Calculated properties

## MgMo2O4 (Fd-3m)
r2SCANh results
V/N: 11.7 Å³ per atom

## wurtz-stannite Li2CdSiS4
DFT-HSE06 results
computed minimum direct band gap: 3.89 eV
ρ: 2.83 g/cc
decomposition energy (negative if stable): -30 meV per atom
experiment: band gap = 3.76 eV, density = 2.88 g/cm³ (orthorhombic, X-ray density)

## GaRuO4 (Cmmm), double counting: following, bands: r2scan, kelvin: 600
r2SCAN+DMFT at 600 K results
DMFT magnetic-ion character of the band-edge states (lesser of the two edge values, 0 if there is no gap or a broad band defines it): 51 %

## MgCd2S3 (Cmc21)
DFT-r2SCAN results
incompressibility: 60 GPa

## AcAgBi2 (P4/nmm)
r2SCAN+rVV10 results
net spin moment: 0.00 μB/atom

## NiPSe3 (C2/m)
r2SCAN+rVV10 results
largest local moment: 1.32 Bohr magnetons
magnetization: 0.00 T
magnetic energy difference ΔE = E_other − EFM (lowest-energy other order): -63 meV per magnetic atom

## Ti4NiBi2 (I4/mcm)
DFT-r2SCAN results
ρ: 8.16 g/cc
decomposition energy (negative if stable): -45 meV per atom
crystal binding energy relative to isolated atoms: 4.33 eV per atom
DOS(EF): 0.41 per eV per atom

## YMoN3 (R3c)
the RPA on formation and cohesion (on r2SCAN's orbitals) results
formation energy from exact exchange plus RPA correlation (EXX+RPA): -0.87 eV per atom
RPA cohesive energy: 5.86 eV per atom

## TaWB2 (Amm2)
DFT-r2SCAN results
formation energy: -0.64 eV per atom

## Y2Fe3Al (R-3m)
DFT-r2SCAN results
ρ: 5.89 g/cc
decomposition energy (negative if stable): 55 meV per atom
crystal binding energy relative to isolated atoms: 4.42 eV per atom
DOS(EF): 0.69 per eV per atom

## MgSeO3 (Pnma)
DFT-r2SCAN results
net spin moment: 0.00 μB/atom

## LiPtZn3 (P213)
DFT-r2SCAN results
G: 31 GPa
Young's modulus of elasticity: 84 GPa

## CaLaNi (Cmcm)
r2SCAN+DMFT at 600 K with a fixed double counting results
DMFT magnetic-ion character of the band-edge states (lesser of the two edge values, 0 if there is no gap or a broad band defines it): 0.00 %

## scheelite-type BaMoO4 (I41/a)
DFT-r2SCAN results
G: 26 GPa
Young's modulus of elasticity: 68 GPa

## PbO (P4/nmm)
DFT-HSE06 results
computed minimum direct band gap: 2.97 eV
experiment: smallest direct gap = 2.84 eV (300 K, optical absorption)

## W7Cr (Im-3m), bands: pbesol
PBEsol+Gutzwiller results
m*/m_band (Gutzwiller approximation): 1.04
γ per f.u. (Gutzwiller): 10.4 mJ/(mol K²)
RMS local magnetic moment along one axis on the most magnetic site (Gutzwiller approximation): 1.80 Bohr magnetons